{"formula": "cubic Hf₂MoPt", "sg": "Fm3̄m, #225", "xc": "rMS-RPBEl", "electronic DOS in a window of about ±0.2 eV centered on the Fermi energy [states/eV per atom]": 0.336, "mean carrier speed at the Fermi energy [10⁵ m/s]": 4.262}
{"formula": "triclinic CsYIn₂I₄Br₂", "sg": "P1, #1", "case": "-1% uniaxial strain along [001]", "xc": "r2SCAN", "lowest optical phonon frequency at Γ (imaginary shown as negative) [cm^-1]": 25.15, "directionally averaged long-wavelength refractive index": 1.963}
{"formula": "trigonal In₂Ga₂Sb₃As", "sg": "P3m1, #156", "xc": "optB86b-vdW", "atomic volume [Å³/atom]": 30.9}
{"formula": "Hf6NiSb2", "sg": "P-62m", "xc": "WC", "remark": "doubtful: it includes the strain energy of another functional's geometry", "E_f [eV/atom]": -0.51}
{"formula": "tetragonal TiZnBi", "sg": "I4/mmm, #139", "case": "+1.8% shear strain between [110] and [001]", "xc": "HSE06", "lowest optical phonon frequency at Γ (imaginary shown as negative) [cm^-1]": 67.37}
{"formula": "Ta3Co2Cu", "sg": "P-3m1", "xc": "EAM (force field)", "C44 [GPa]": 36.02, "polycrystalline Poisson's ratio ν (Hill average)": 0.364, "longitudinal wave velocity of the polycrystalline aggregate [km s⁻¹]": 4.326, "S-wave velocity of the polycrystalline material [km s⁻¹]": 2.002, "Debye temperature derived from elastic moduli [K]": 277.9}
{"formula": "triclinic AgPd₃AuSn", "sg": "P1, #1", "xc": "r2SCAN", "electronic DOS in a window of about ±0.4 eV centered on the Fermi energy [states/eV per atom]": 0.351, "highest zone-center phonon frequency of the computed cell [cm^-1]": 177.0}
{"formula": "orthorhombic Ga₂AlP₂As", "sg": "Imm2, #44", "xc": "evGW0@r²SCAN", "calculated VBM–CBM gap [eV]": 2.21}
{"formula": "tetragonal Hf₂CrIn", "sg": "P4/mmm, #123", "xc": "HSE06", "calculated VBM–CBM gap [eV]": 0.00}
{"formula": "orthorhombic KTaO₃", "sg": "Cmmm, #65", "experiment": "KTaO3 (Pm-3m): volume 12.69 Å³/atom (298 K, diffraction)", "xc": "PBEsol", "atomic volume [Å³/atom]": 13.3}
{"formula": "Sr3Bi2Se6", "sg": "R-3m", "xc": "MACE-MPA-0+D3(BJ) (machine-learned potential)", "lowest optical phonon frequency at Γ (imaginary shown as negative) [cm^-1]": 26.48}
{"formula": "orthorhombic Cs₂Li₄BiSb", "sg": "Pmm2, #25", "xc": "LDA", "remark": "doubtful: it includes the strain energy of another functional's geometry", "E_f [eV/atom]": -0.58}
{"formula": "orthorhombic TaV₃Mo₄", "sg": "Pmmm, #47", "xc": "r2SCAN", "ρ(300 K) [μΩ-cm]": 7.0}
{"formula": "AgInSSe", "sg": "Cc", "xc": "LAK", "remark": "doubtful: it includes the strain energy of another functional's geometry", "E_f [eV/atom]": -0.66}
{"formula": "trigonal Sn₂Cd₄SeTe₅", "sg": "P3m1, #156", "xc": "LDA", "remark": "doubtful", "electronic DOS in a window of about ±0.4 eV centered on the Fermi energy [states/eV per atom]": 0.303}
{"formula": "Ti3Mo", "sg": "Immm", "xc": "EAM (force field)", "atomic volume [Å³/atom]": 17.1}
{"formula": "NiCu2Sn", "sg": "Amm2", "xc": "PET-OMat-S (machine-learned potential)", "Hill-averaged shear modulus G_H [GPa]": 47.02, "VRH-averaged elastic modulus E [GPa]": 125.4, "polycrystalline Poisson's ratio ν (Hill average)": 0.334, "longitudinal wave velocity of the polycrystalline aggregate [km s⁻¹]": 4.543, "S-wave velocity of the polycrystalline material [km s⁻¹]": 2.269, "Debye temperature derived from elastic moduli [K]": 315.7}
{"formula": "orthorhombic Sc₃Pt₂Al", "sg": "Immm, #71", "case": "-2% biaxial strain in the (001) plane", "xc": "MACE-MPA-0 (machine-learned potential)", "remark": "without LO-TO splitting", "ω_max(Γ) [cm^-1]": 368}
{"formula": "monoclinic SrIn₂I₄", "sg": "C2/m, #12", "xc": "LDA", "harmonic average of the effective mass of holes over crystal directions [m_0]": 1.075}
{"formula": "trigonal Ga₅AlN₄As₂", "sg": "P3m1, #156", "xc": "WC", "remark": "doubtful: it includes the strain energy of another functional's geometry", "E_f [eV/atom]": -0.40}
{"formula": "orthorhombic Ba₂MgSe₃", "sg": "Immm, #71", "xc": "LAK", "E_onset (α = 10 μm⁻¹) [eV]": 3.221, "optical reflectance for 589 nm light [%]": 17.62, "optical constant n at 589 nm": 2.447, "optical extinction coefficient at a wavelength of 589 nm": 0.000, "optical constant n at 193 nm": 2.199, "optical extinction coefficient at a wavelength of 193 nm": 1.840}
{"formula": "rhombohedral NaRhS₂", "sg": "R3̄m, #166", "xc": "PET-MAD-S 1.6 (machine-learned potential)", "lowest optical phonon frequency at Γ (imaginary shown as negative) [cm^-1]": 140.6, "κ_l,avg (300 K) [W/m·K]": 10.89, "phonon thermal conductivity perpendicular to the c-axis at 300 K [W/m·K]": 14.46, "c-axis lattice thermal conductivity at 300 K [W/m·K]": 3.750, "directionally averaged lattice thermal conductivity at 300 K without isotope scattering [W/m·K]": 10.93}
{"formula": "monoclinic Sn₂Pt₂S₆TeSe", "sg": "Cm, #8", "xc": "rVV10", "electron effective mass m* [m_0]": 0.73}
{"formula": "wurtzite-derived Zn₃MoN₄", "case": "-2% biaxial strain in the (001) plane", "xc": "PBEsol+U", "calculated VBM–CBM gap [eV]": 2.38}
{"formula": "Cd2STe", "sg": "Pmn21", "case": "at 1 GPa", "xc": "SCAN+rVV10", "atomic volume [Å³/atom]": 28.8}
{"formula": "orthorhombic GaAl₂P₂N", "sg": "Imm2, #44", "xc": "PBEsol on HSE06 bands+SOC", "300 K electron mobility averaged over x, y and z [cm²/(V s)]": 620.5, "directionally averaged hole mobility at 300 K [cm²/(V s)]": 111.4}
{"formula": "monoclinic GaBrI₂", "sg": "C2/m, #12", "case": "at 1.5 GPa", "xc": "rVV10", "atomic volume [Å³/atom]": 35.8}
{"formula": "monoclinic ZrTe₂S₆", "sg": "C2/m, #12", "case": "-3% biaxial strain in the (001) plane", "xc": "r²SCAN0", "calculated VBM–CBM gap [eV]": 2.02}
{"formula": "Hg4SSeTe2", "sg": "Amm2", "xc": "mBEEF", "atomic volume [Å³/atom]": 31.3}
{"formula": "orthorhombic In₄GaSb₅", "sg": "Imm2, #44", "xc": "r2SCAN", "E_f [eV/atom]": -0.23}
{"formula": "orthorhombic Hf₂BC", "sg": "Amm2, #38", "xc": "PBEsol", "S-wave velocity of the polycrystalline material [km s⁻¹]": 3.502, "Debye temperature derived from elastic moduli [K]": 504.2}
{"formula": "Cs2NaZnF6", "sg": "Fm-3m", "case": "at 16 GPa", "xc": "HSE06", "atomic volume [Å³/atom]": 13.5}